DFT results

YMnPb (P6_3/mmc), lattice parameters set to ScMnPb values by HSE (remark: doubtful; without LO-TO splitting) => highest-frequency Γ mode without LO–TO splitting 203 cm-1
Cd2HgZnS4 (R3m), uniaxially strained by +1% along [1-100] by vdW-DF-C09 => volume 23.9 Å^3/atom
Be3Zn3S4Te2 (P3m1) by PET-OMat-S (machine-learned potential) => formation enthalpy -0.68 eV/atom
Rb2Se (Fdd2) by PBEsol+D3 => volume 39.0 Å^3/atom [observed: Rb2Se (Fm-3m): volume = 42.97 Å³/atom (diffraction)]